First-principles data

NiAs-type SnPt, -3% uniaxial strain along [11-20] by MACE-MPA-0 (machine-learned potential) -> energy relative to the unstrained structure 4.254 meV per atom, uniaxial stress σ (positive in tension) -2.062 GPa
TiF3, isolated sheet by WC -> average DOS within approximately ±0.2 eV of the Fermi level 0.991 states/eV per atom, spin polarisation in the vicinity of the Fermi level 100 %, largest local spin magnetic moment μ_spin 0.723 Bohr magnetons
SnCrF6 (R-3), on the lattice of CuSnF6 by DFT-PBEsol -> net magnetization 0.4 μ_B/atom
ordered Ge0.5Si2Sn0.5C2 (P3m1), -1.6% biaxial strain in the (11-20) plane by SevenNet-0 (machine-learned potential) -> average volume per atom 13 Å3/atom
ordered InP0.5As0.5 (R3m), -1.2% biaxial strain in the (0001) plane by PET-OMAD-S (machine-learned potential) -> energy relative to the unstrained structure 2.929 meV per atom, ⟨σ_∥⟩ (tension positive) -1.507 GPa
HfSSe (P3m1), +1.5% uniaxial strain along [1-100], other dimensions held by PET-OMAD-S+D3(BJ) (machine-learned potential) (remark: without LO-TO splitting) -> highest-frequency Γ mode without LO–TO splitting 303 cm-1
HfSiO4 (I-4m2), +0.75% biaxial strain in the (001) plane by GW (G0W0 from PBE) -> calculated E_g 6.3 eV [lab value: unstrained HfSiO4 (amorphous): band gap = 6.0 eV]
hexagonal Gd2O3 (P-3m1) by DFT (r2SCAN) -> calculated E_g 4.1 eV [lab value: Gd2O3 (Ia-3): band gap = 5.6 eV]
ordered SnS1.5Se0.5 (P3m1), +1.5% biaxial strain in the (11-20) plane by GLLB-SC -> calculated E_g 1.2 eV
Cu3LaBa2O7 (Pmmm), -1.6% biaxial strain in the (001) plane by DFT-PBEsol -> average volume per atom 13 Å3/atom
SnPbO3 (Amm2) by GLLB-SC -> hole effective mass (harmonic mean over directions) 1.068 m_0
Al3PtNi (P3m1) by DFT-PBEsol -> average volume per atom 15 Å3/atom
Ni5Pt3Ge2Si2 (P3m1) by DFT-PBE (remark: doubtful: it includes the strain energy of another functional's geometry) -> ΔE_f -0.4 eV atom⁻¹
CuPr2O4 (I4/mmm) by DFT (r2SCAN) -> average DOS within approximately ±0.2 eV of the Fermi level 0.434 states/eV per atom, spin polarisation in the vicinity of the Fermi level 83.48 %, largest local spin magnetic moment μ_spin 1.693 Bohr magnetons [lab value: ordered moment = 0.45 μB (single crystal, for Cu, 20 K, single-crystal neutron diffraction)]
wurtzite GaP, +1.2% uniaxial strain along [11-20] by GW (G0W0 from PBEsol) -> calculated E_g 1.9 eV [lab value: GaP (P63mc): band gap = 2.19 eV (nanostructure, film, 10 K, photoluminescence excitation)]
OsLiO3 (R-3c), +0.75% biaxial strain in the (0001) plane by DFT-PBE -> unit-cell parameter a 5.186 Å, cell length c 13.10 Å, density 8.005 g/cm^3, mean distance to the closest neighbouring atom 1.942 Å, shortest O–neighbor distance in the first coordination shell 1.936 Å, longest O bond length in the first coordination shell 1.966 Å [lab value: unstrained OsLiO3 (R-3c): a = 5.064, c = 13.211 Å (300 K, neutron powder diffraction)]
ordered Hg0.5Zn0.5SnO3 (R3), +2.4% biaxial strain in the (0001) plane by DFT-PBE -> ⟨σ_∥⟩ (tension positive) 6.689 GPa
ordered CaZr0.5Ti0.5O3 (Amm2) by rSCAN (remark: doubtful: it includes the strain energy of another functional's geometry) -> ΔE_f -3.5 eV atom⁻¹
TiNbBa2O6 (P4/mmm), +6.75% shear strain between [100] and [001] by DFT (LDA) -> average DOS within approximately ±0.2 eV of the Fermi level 0.208 states/eV per atom, energy relative to the unstrained structure 20.39 meV per atom, shear stress 7.601 GPa
NbTaC (P-3m1), +0.75% biaxial strain in the (11-20) plane by DFT (r2SCAN) -> energy relative to the unstrained structure 2.507 meV per atom, ⟨σ_∥⟩ (tension positive) 3.686 GPa
Mo (Im-3m) by LAK -> average DOS within approximately ±0.2 eV of the Fermi level 0.535 states/eV per atom, ⟨v_F⟩ 8.103 10⁵ m/s, Drude ħω_p (rms average over x, y and z) 8.082 eV, orientationally averaged ρλ figure of merit 6.896 10⁻¹⁶ Ω m² [lab value: plasma energy = 5.78 eV (from infrared Drude fit, optical); Mo (Im-3m): product of resistivity and mean free path = 7.7 10⁻¹⁶ Ω m² (film, 295 K, by Fuchs' model, Fuchs-Sondheimer fit of resistivity against thickness)]
VS2, sheet by DFT-PBE -> frequency of the lowest Γ-point optical mode (negative values denote imaginary frequencies) 198.5 cm-1
CoLa2O4 (I4/mmm), -1% biaxial strain in the (001) plane by DFT-PBEsol -> average volume per atom 13 Å3/atom [lab value: unstrained CoLa2O4 (Cmce): volume = 13.50 Å³/atom (diffraction)]
rutile SnO2 (P42/mnm), -1% biaxial strain in the (001) plane by PBE+D3(BJ) -> calculated E_g 0.5 eV [lab value: unstrained SnO2 (P42/mnm): band gap = 3.5 eV (approximate)]